Calculated properties

Task: estimate the PET-OMat-S+D3(BJ) (machine-learned potential) result for Gd substituting for Hf in 1T-HfS2 (P-3m1) (1 in 9).
Answer: substitutional energy 0.47 eV

Task: estimate the DFT-LDA result for a (10$\bar{1}$0)-oriented surface of Y$_{3}$PtZn$_{2}$ (No. 164) (film thickness 8.5 Å) (remark: doubtful: it includes the strain energy of another functional's geometry).
Answer: surface energy σ 1.35 J/m2

Q: What does r2SCAN meta-GGA give for a slab model of the (10$\bar{1}$1) surface of AuAg$_{4}$ (approximately 10 Å thick, {733} in cubic notation)?
A: The electronic DOS in a window of about ±0.2 eV centered on the Fermi energy is 0.249 states/eV per atom.

Q: What does HSE12s give for CuIn$_{2}$SbSe$_{2}$ (No. 22)?
A: The theoretical E$_{g}$ is 0.33 eV.

Q: What does WC give for Nb2AlC MAX phase (P63/mmc)?
A: The electronic DOS in a window of about ±0.4 eV centered on the Fermi energy is 0.364 states/eV per atom.

Q: What does r2SCAN meta-GGA give for a slab model of the (10$\bar{1}$0) surface of Hf$_{2}$Ni$_{4}$ZnGa (roughly 10 Å in thickness, outermost Ni sites occupied by Pd)?
A: The work function is 3.90 eV.

Q: What does rev-vdW-DF2 give for BaAgAsTe3 (P21/m) (remark: doubtful: it includes the strain energy of another functional's geometry)?
A: The E$_{form}$ is -0.59 eV/atom.

Task: estimate the DFT (PBEsol) result for VZnGa2 (I-4m2).
Answer: Debye temperature Θ$_{D}$ from the average sound velocity 444.7 K

Q: What does HSEsol give for the (100) surface of CdZn3O4 (I-42m) (7.0 Å film)?
A: The theoretical E$_{g}$ is 1.28 eV.
As measured, CdZn3O4 (alloy, P63mc) has a band gap of 2.46 eV (film, near-band-edge luminescence).

Q: What does DFT (PBEsol) give for a slab model of the (110) surface of VRu (slab thickness of about 13 Å)?
A: The work function is 4.75 eV.

Task: estimate the r2SCAN+rVV10 result for Sc$_{2}$Ti$_{3}$Mn$_{3}$P$_{4}$ (No. 25) (remark: doubtful).
Answer: electronic DOS in a window of about ±0.4 eV centered on the Fermi energy 0.515 states/eV per atom, electron spin polarization in an energy window around E$_{F}$ 1.05 % and maximum spin magnetic moment on a single atom 3.754 μ_B

Q: What does r2SCAN+rVV10 give for N$_{O}$ (site 1 of 3) in Ca$_{2}$Co$_{3}$O$_{8}$ (No. 12) (1 out of 16)?
A: The electronic DOS in a window of about ±0.4 eV centered on the Fermi energy is 0.272 states/eV per atom, the electron spin polarization in an energy window around E$_{F}$ is -91.89 %, the total spin moment per cell is 7 μ_B and the maximum spin magnetic moment on a single atom is 0.899 μ_B.

Task: estimate the sX-LDA result for a (001)-oriented surface of RhAsS (No. 198) (film thickness 11.5 Å) (remark: doubtful: it includes the strain energy of another functional's geometry).
Answer: surface energy σ 1.40 J/m2

Task: estimate the HSE06+SOC result for chalcopyrite MgSiAs2 (I-42d).
Answer: theoretical max. energy gap near E$_{F}$ 1.795 eV and theoretical energy separation between the highest filled and lowest empty states 1.795 eV
Experimentally, it has a band gap of 1.83 eV.

Q: What does GW (G0W0 from r2SCAN) give for Zr$_{4}$SO$_{3}$H$_{4}$Br$_{4}$ (No. 160)?
A: The theoretical E$_{g}$ is 4.34 eV.

Task: estimate the HSE12+SOC result for a (110)-oriented surface of RbAlS$_{2}$ (No. 40) (film thickness 7.8 Å).
Answer: theoretical E$_{g}$^dir 3.861 eV

Task: estimate the N12 result for a (100)-oriented surface of Pt$_{2}$Pd$_{2}$Ni$_{5}$ (No. 12) (film thickness 5.2 Å).
Answer: electronic DOS in a window of about ±0.2 eV centered on the Fermi energy 1.686 states/eV per atom, electron spin polarization in an energy window around E$_{F}$ -46.75 % and maximum spin magnetic moment on a single atom 0.688 μ_B

Q: What does GW (G0W0 from r2SCAN) give for the (001) surface of alpha-cristobalite BeF2 (P41212) (9.9 Å film) (remark: doubtful)?
A: The theoretical E$_{g}$^dir is 12.37 eV.

Task: estimate the MACE-MPA-0 (machine-learned potential) result for a Ge atom occupying a Sn lattice site in stannite-type Cu2HgSnTe4 (1 in every 4 substituted).
Answer: substitutional energy 0.34 eV

Task: estimate the r2SCAN meta-GGA result for Fr$_{2}$Na$_{3}$Br$_{5}$ (No. 12).
Answer: cell volume per atom 36.3 Å³ per atom

Q: What does r2SCAN meta-GGA give for HfPd$_{6}$Zn$_{5}$ (No. 65)?
A: The unit cell dimension a is 4.079 Å, the unit-cell parameter b is 12.14 Å and the c lattice constant is 7.077 Å.

Q: What does HSE06 hybrid DFT give for a (11$\bar{2}$0)-oriented surface of ZrAgAl (No. 187) (film thickness 6.7 Å)?
A: The work function is 4.22 eV.

Q: What does HSE06 hybrid DFT give for CaLa$_{2}$AgAu$_{5}$ (No. 38)?
A: The electronic DOS in a window of about ±0.4 eV centered on the Fermi energy is 0.516 states/eV per atom and the ΔE$_{mix}$ vs. P6/mmm CaLa$_{2}$Ag$_{6}$ and P6/mmm CaLa$_{2}$Au$_{6}$ is -13.00 meV/atom.

Q: What does DFT (PBEsol) give for Na$_{3}$BrI$_{2}$ (No. 139)?
A: The wavenumber of the lowest-lying optical phonon at the Brillouin zone centre (negative if imaginary) is 34.34 cm^-1, the direction-averaged optical dielectric constant is 3.298, the static refractive index n(0) averaged over directions is 1.816 and the birefringence Δn (n$_{e}$ − n$_{o}$) is -0.009.

Task: estimate the SevenNet-0 (machine-learned potential) result for BaSr$_{2}$RuO$_{5}$ (No. 44).
Answer: cell volume per atom 15.8 Å³ per atom

Task: estimate the HSE06 hybrid DFT result for Hf2Mo2C3Si (P3m1).
Answer: E$_{form}$ -0.48 eV/atom

Task: estimate the optB88-vdW result for MnFe$_{2}$PtNi$_{2}$ (No. 6) (remark: doubtful: it includes the strain energy of another functional's geometry).
Answer: E$_{form}$ -0.07 eV/atom

Q: What does DFT (PBEsol) give for CaMnSb2 (P4/nmm) (remark: not the ground state)?
A: The unit cell dimension a is 4.291 Å, the c lattice constant is 10.23 Å, the calculated density is 5.972 g/cm^3, the mean nearest-neighbour distance is 2.884 Å and the minimum nearest-neighbour distance is 2.633 Å.
Experimentally, CaMnSb2 (SrZnSb2 type, Pnma) has a density of 5.43 g/cm³ (single crystal, X-ray density, X-ray diffraction).

Q: What does r2SCAN meta-GGA give for Ir substituting for Ga in L12 Fe3Ga (Pm-3m) (1 in 8)?
A: The substitutional energy is 1.04 eV.

Q: What does r2SCAN meta-GGA give for Cl$_{O}$ (4-fold site) in BaNb$_{4}$O$_{6}$ (No. 65) (1 out of 18)?
A: The substitutional energy is 5.78 eV.

Q: What does r2SCANh give for Y substituting for Mg in Mg2C (Fm-3m) (1 in 32) (remark: doubtful: a missing or small moment may come from starting with too little spin, or none)?
A: The theoretical max. energy gap near E$_{F}$ is 1.408 eV, the total spin moment per cell is 0.000 μ_B and the maximum spin magnetic moment on a single atom is 0.000 μ_B.

Q: What does SevenNet-l3i5 (machine-learned potential) give for Ba$_{2}$Ga$_{3}$Si (No. 187)?
A: The E$_{form}$ is -0.48 eV/atom.